crystal; space group; system; functional; remark; result; observed
La₂Y₂Ge₂O; I4/mmm, No. 139; -; SevenNet-l3i5 (machine-learned potential); -; formation energy per atom -1.46 eV per atom; -
Ca₂AlTaO₆; Fm3̄m, No. 225; -; MACE-MPA-0 (machine-learned potential); -; "Hill-averaged shear modulus GH 93.63 GPa; E_VRH 237.4 GPa; elastic stiffness constant C11 299.9 GPa; elastic stiffness constant C12 105.9 GPa; elastic stiffness constant C44 91.44 GPa; highest Γ-point phonon frequency of the simulation cell 876.2 cm-1"; -
MgZnO₂; P4̄m2, No. 115; -; GGA-PBEsol; without LO-TO splitting; highest Γ-point phonon frequency 537 cm-1; -
Na₂SrGeCl₆; R3, No. 146; constrained to the Ag₂SrGeCl₆ lattice; r²SCAN; without LO-TO splitting; highest Γ-point phonon frequency 235 cm-1; -
B₄P₃N; Imm2, No. 44; +2% biaxial strain parallel to (010); r2SCAN+rVV10; -; V/N 15.3 Å3/atom; -
GeNb₃C₃Sn; Pmm2, No. 25; -; DFT-LDA; doubtful: it includes the strain energy of another functional's geometry; formation energy per atom 0.28 eV per atom; -
Ni₂B; I4/mcm, No. 140; -; PET-MAD-S 1.6 (machine-learned potential); without LO-TO splitting; highest Γ-point phonon frequency 483 cm-1; -
Nb₅Ru; P4/mmm, No. 123; -; SevenNet-l3i5 (machine-learned potential); -; wavenumber of the lowest-lying optical phonon at the Brillouin zone centre (negative if imaginary) 55.20 cm-1; -
GaIn₃P₄; Pmn2₁, No. 31; -; GGA-PBEsol; -; wavenumber of the lowest-lying optical phonon at the Brillouin zone centre (negative if imaginary) 51.52 cm-1; -
Sn₂Ge₅C; R3m, No. 160; -; HSE; -; V/N 21.8 Å3/atom; -
Mg₂CdZn₂Se₅; R3m, No. 160; -; PET-OMat-S (machine-learned potential); -; compression modulus 48 GPa; -
Hf2SnN; P63/mmc; on the lattice of Ti2SnN; HSE; -; calculated energy band gap 0.00 eV; -
PtSnTe₃S; P3m1, No. 156; -; r2SCAN+rVV10; -; N(E) within ~0.2 eV of EF 0.347 states/eV per atom; -
D03 Cu₃Al; -; under uniaxial strain of -0.75% in the [111] direction; GGA-PBEsol; -; calculated energy band gap 0.00 eV; -
Rh₂Sn₃Si; Fmm2, No. 42; -; PBEsol+DMFT; -; "largest lasting magnetic moment of any d shell in the paramagnetic regime 0.033 Bohr magnetons; highest instantaneous on-site magnetic moment of the d electrons 1.159 Bohr magnetons; quasiparticle mass enhancement factor m*/mb 1.053"; -
Zr₃Bi₂; R3̄m, No. 166; -; PET-OMat-S (machine-learned potential); -; "Hill-averaged shear modulus GH 30.10 GPa; E_VRH 79.63 GPa; elastic stiffness constant C11 116.0 GPa; elastic stiffness constant C12 57.93 GPa; elastic stiffness constant C13 54.46 GPa; elastic stiffness constant C33 109.2 GPa"; -
RbTaO3; Pm-3m; -; r²SCAN; -; V/N 13.1 Å3/atom; RbTaO3 (C2/m): volume = 16.53 Å³/atom (diffraction)
Na₄KH₅; R3̄m, No. 166; -; PET-OMAD-S (machine-learned potential); -; V/N 15.2 Å3/atom; -
SnPb₃STe₃; Pmm2, No. 25; -; PET-OMat-S (machine-learned potential); -; formation energy per atom -0.40 eV per atom; -
SrNiTeO₆; P312, No. 149; +1.2% biaxial strain parallel to (0001); r²SCAN; -; total (electronic + ionic) dielectric constant 10.2; -
Y₄NS₃; I4/mmm, No. 139; -; GGA-PBEsol; without LO-TO splitting; highest Γ-point phonon frequency 395 cm-1; -
MnCo; Cmmm; -; GGA-PBEsol; "not the ground state; doubtful"; V/N 10.4 Å3/atom; -
VMo; Cmmm, No. 65; -; r²SCAN; -; electron-phonon resistivity at 300 K 8.0 μΩ-cm; -
Zr₂In; P6₃/mmc, No. 194; -; GGA-PBEsol; -; compression modulus 108 GPa; -
Y₂RuTe; R3̄m, No. 166; -; DFT-LDA; -; N(E) within ~0.2 eV of EF 0.511 states/eV per atom; -
CrO; P42/mmc; -; HSE; "not the ground state; doubtful"; V/N 12.3 Å3/atom; -
BaAgAuF₆; C2, No. 5; shear strain of +6.75% between the [001] and [010] directions; r²SCAN; -; "E_strain 0.323 meV per atom; τ 0.105 GPa"; -
ZrTe2; R-3m; -; HISS+SOC; -; calculated energy band gap 0.00 eV; -
WMo₂S₅Te; P3m1, No. 156; +0.5% biaxial strain parallel to (0001); r2SCAN+D3(BJ); -; "lattice parameter a 3.242 Å; cell parameter along the c axis 18.86 Å; density ρ 6.420 g/cc; average nearest-neighbor distance 2.444 Å; shortest Mo nearest-neighbour distance 2.397 Å; maximum first-shell Mo–neighbour separation r_max 2.694 Å"; -
CdGaAlSeS₂Te; P1, No. 1; -; GGA-PBEsol; -; V/N 25.2 Å3/atom; -
FeB-type HfSi; Pnma, No. 62; -; PET-MAD-S 1.6 (machine-learned potential); -; V/N 16.9 Å3/atom; volume = 16.97 Å³/atom (diffraction)
Ga₂Se₃; I4₁md, No. 109; +1.2% biaxial strain parallel to (001); HSE; -; calculated lowest direct band-gap energy E_dir 2.746 eV; unstrained Ga2Se3 (α, sphalerite, F-43m): smallest direct gap = 2.1 eV